DFT results

Task: estimate the PBEsol result for Hg2ZnSTe2 [P3m1].
Answer: mean atomic volume 29.0 Å3/atom

Task: estimate the PET-OMat-S (machine-learned potential) result for the (10-10) surface of Au2Cu [P-62m] (slab thickness = 13.0 Å).
Answer: surface energy 0.94 J/m2

Q: What does HSE06 give for lead substituting for gallium (next to 4 P) in Ga3Al4P6As [R3m] (site fraction 1/9)?
A: The calculated largest gap near E_F is 0.783 eV, the calculated HOMO-LUMO energy gap ΔE_HL is 0.058 eV and the largest single-site spin moment (m_max) is 0.119 μB.

Q: What does WC give for SrCa2YPd [P4/mmm]?
A: The DOS within ~0.4 eV of E_F is 0.858 states/eV per atom.

Q: What does r2SCAN+rVV10 give for Pt substituting for Cr in rhombohedral CrCl3 [R-3] (1 in 8)?
A: The unit cell dimension a is 5.966 angstrom, the cell length c is 17.13 angstrom, the mean distance between the dopant and its 6 nearest neighbours is 2.414 angstrom and the ΔV_atom/V_atom is 0.440 %.

Q: What does PBEsol give for magnesium substituting for palladium in FeSi-type PdAl (25% Mg substitution)?
A: The DOS within ~0.4 eV of E_F is 0.264 states/eV per atom.

Task: estimate the PBEsol+DMFT result for IrFe6Ru2 [Immm].
Answer: maximum PM-phase persistent d-shell moment 0.947 μB, highest instantaneous on-site magnetic moment of the d electrons 2.061 μB and m*/m_band 2.160

Q: What does PBEsol give for Hg substituting for Al (site 6 of 6) in Al8P7As [Amm2] (1 in 16)?
A: The substitution energy is 2.18 eV.

Q: What does EAM (force field) give for the (001) surface of Ta3Mo [P4/nmm] (slab thickness = 13.0 Å)?
A: The surface energy is 2.72 J/m2.

Task: estimate the r2SCAN-L result for bismuth substituting for phosphorus in orthorhombic WP (site fraction 1/16) (remark: doubtful: it includes the strain energy of another functional's geometry).
Answer: substitution energy 4.10 eV

Task: estimate the r2SCAN+rVV10 result for a neutral bismuth-on-nickel antisite (12-fold site) in Ni5GaBi [P4/mmm] (28-atom supercell).
Answer: DOS within ~0.4 eV of E_F 0.549 states/eV per atom

Q: What does HISS give for SrPb2Te2Se [C2/m]?
A: The calculated electronic band gap is 1.90 eV.

Task: estimate the HISS result for the (100) surface of AgPS [Pnma] (slab thickness = 5.9 Å).
Answer: calculated smallest direct gap 1.304 eV

Q: What does PBEsol give for a neutral Nb vacancy (next to 12 Fe and 4 Nb) in Nb3Fe7CoAl [P3m1] (36-atom cell) (remark: not the ground state; doubtful: the cells may be in different spin or electronic states, so their differences needn't come from the stated change)?
A: The net spin magnetic moment per cell is 23.67 μB.

Q: What does TM give for the (10-11) surface of Mo6Ni7 [R-3m] (slab thickness = 12.1 Å) (remark: doubtful: it includes the strain energy of another functional's geometry)?
A: The surface energy is 3.34 J/m2.

Task: estimate the r2SCAN+rVV10 result for sulfur substituting for bromine (site 1 of 2) in Tl2PdFBr3 [Amm2] (site fraction 1/12).
Answer: net spin magnetic moment per cell 0.926 μB and largest single-site spin moment (m_max) 0.347 μB

Task: estimate the HSE06 result for ordered Zr3Mo0.5W0.5N6 [Cm].
Answer: mean bond length at the W site for 4-fold coordination 1.853 angstrom and mean bond length at the Mo site for 4-fold coordination 1.841 angstrom

Task: estimate the HISS+SOC result for an atomically thin sheet of YHBrI [P-3m1] (2 monolayers).
Answer: ionisation energy 6.82 eV

Q: What does PBEsol give for GaB3N4 [P-43m]?
A: The average electron effective mass is 0.50 mₑ.

Q: What does r2SCAN give for TiCu2Al4 [R3m]?
A: The unit cell dimension a is 2.814 angstrom, the cell length c is 45.29 angstrom, the density is 4.538 g/cc, the average distance from each atom to its closest neighbor is 2.654 angstrom and the minimum distance between any two atoms is 2.540 angstrom.

Task: estimate the HSE06 result for the (100) surface of AuAg2SiSe4 [I-42m] (14.4 Å film).
Answer: workfunction 6.08 eV

Q: What does r2SCAN give for rutile RuO2?
A: The DOS within ~0.4 eV of E_F is 0.601 states/eV per atom.

Task: estimate the r2SCAN result for the (100) surface of YPdBC [P4/nmm] (slab thickness = 9.3 Å).
Answer: DOS within ~0.2 eV of E_F 0.215 states/eV per atom

Task: estimate the LDA result for the (001) surface of MgZnGa [C2/m] (slab thickness = 14.8 Å).
Answer: calculated electronic band gap 0.00 eV

Q: What does HSE06+D3 give for a sheet of Hf3TiS2Se6 [C2/m] (1 layer)?
A: The E_vac − E_CBM is 5.09 eV.

Q: What does HSE12s give for the (10-11) surface of NiCu2Sn4 [R-3m] (10.8 Å film)?
A: The DOS within ~0.2 eV of E_F is 0.309 states/eV per atom.

Q: What does HSEsol give for the (11-20) surface of SrPtAs [P-6m2] (slab thickness = 10.6 Å)?
A: The calculated electronic band gap is 0.00 eV.
In experiments on bulk SrPtAs (P63/mmc), the band gap is 0 eV (a metal, no gap).

Task: estimate the OFR2 result for ordered K2.5Li0.5Sb [R-3m].
Answer: average electron effective mass 0.16 mₑ

Task: estimate the HSE06 result for aluminum substituting for mercury in beta-HgB4O7 (site fraction 1/4).
Answer: calculated largest gap near E_F 2.407 eV and calculated HOMO-LUMO energy gap ΔE_HL 0.000 eV

Task: estimate the MACE-MPA-0 (machine-learned potential) result for In3AlGa2Sb6 [P31m].
Answer: polycrystalline P-wave velocity 3.739 km s⁻¹, polycrystalline shear wave velocity 2.025 km s⁻¹ and θ_D from elastic constants 209.9 K

Q: What does LDA give for an atomically thin sheet of Sb3Se4 [R-3m] (2 monolayers)?
A: The DOS within ~0.2 eV of E_F is 0.368 states/eV per atom.

Task: estimate the MACE-MPA-0 (machine-learned potential) result for TaMo5Ir6 [Pmm2].
Answer: mean atomic volume 15.2 Å3/atom